Crystal, Symmetry, Case, Functional, Remark, Result, experimental value
ordered Rb0.5Na0.5O4Br, "R3m, #160", -, PBE+D3(BJ), -, theoretical lowest direct bandgap 2.234 eV, -
L12 ScPd3, -, -, DFT-PBE, -, DOS within ~0.2 eV of E_F 0.645 states/eV per atom; average v_F 3.674 10⁵ m/s; Drude plasma energy ħω_p averaged over directions 4.705 eV; direction-averaged ρλ 11.71 10⁻¹⁶ Ω m², -
La2GeSiO7, "Cm, #8", -, DFT-HSE06, -, theoretical electronic band gap 6.01 eV, -
monoclinic Ba2BiTaO6, -, -, HSE06@PBE, -, theoretical electronic band gap 3.72 eV, "Ba2BiTaO6 (R-3): band gap = 3.2 eV (film, 40 nm, optical absorption)"
Sn, Fd-3m, at 8 GPa, PET-MAD-S 1.6 (machine-learned potential), -, bulk elastic modulus 77 GPa, "Sn (α (diamond cubic), Fd-3m) at ambient pressure: bulk modulus = 42.6 GPa"
ordered W0.5Mo0.5GeSi, "Amm2, #38", +1% biaxial strain in the (001) plane, DFT-r2SCAN, doubtful, DOS within ~0.2 eV of E_F 0.092 states/eV per atom, -
Nb2S5, "P2/m, #10", -, DFT-PBEsol, -, average distance from the S site to its first coordination shell 2.406 Å, -
YOBr, -, sheet, DFT-HSE06, -, theoretical lowest direct bandgap 6.092 eV, -
ordered Sn0.5Ge2.5N4, "F-43m, #216", +1.6% uniaxial strain along [001], GLLB-SC, doubtful, direction-averaged hole mass m_h (harmonic mean) 1.042 m0, -
CuSn3O4, "Pmm2, #25", -, PBE+D3(BJ), -, ΔH_f -1.07 eV/atom, -
HfTiCSi, "R3m, #160", +4.5% biaxial strain in the (0001) plane, DFT-r2SCAN, -, volume per atom 15.0 Å3/atom, -
CsCl-type caesium bromide, -, -, PBE0, -, theoretical electronic band gap 6.59 eV, band gap = 7.3 eV
orthorhombic ferrous disulfide, -, +2% biaxial strain in the (001) plane, DFT (LDA), -, longest Fe–neighbour distance in the first coordination sphere 2.220 Å; lattice strain perpendicular to the (001) planes -1.056 %, -
Ca4ZnO5, "I4/mmm, #139", -, DFT-PBE, -, theoretical lowest direct bandgap 2.693 eV, -
Mn2FeCo, "P4mm, #99", -1.5% biaxial strain in the (110) plane, DFT-PBEsol, -, net magnetization 1.68 μB per atom, -
SnSi5, "C2/m, #12", -, PET-OMat-S (machine-learned potential), -, elastic Debye temperature θ_D 448.4 K, -
Ag6AsPS6, "R3, #146", -, DFT-PBEsol, -, volume per atom 20.3 Å3/atom, -
ordered In0.25Ga0.25Al0.5N, "P3m1, #156", -0.5% uniaxial strain along [1-100], HSE06@PBE, -, theoretical electronic band gap 2.39 eV, -
GeSb2S4, "R3m, #160", at 1.5 GPa, DFT-HSE06, "doubtful: the step to a band edge, which was taken from another method's bands, may not hold here", theoretical lowest direct bandgap 0.192 eV, -
niobium monophosphide, "I41md, #109", at 7.5 GPa, DFT-PBE, -, volume per atom 15.4 Å3/atom, -
HgMnF5, "P21/c, #14", -, DFT-r2SCAN, -, net magnetization 0.57 μB per atom, -
NaLiTa2O4, P-3m1, -, DFT-r2SCAN, -, theoretical lowest direct bandgap 2.074 eV, -
WMoS2Te2, -, sheet, DFT (LDA), -, theoretical lowest direct bandgap 1.252 eV, -
RuNiSi, F-43m, -, DFT-r2SCAN, -, volume per atom 13.6 Å3/atom, -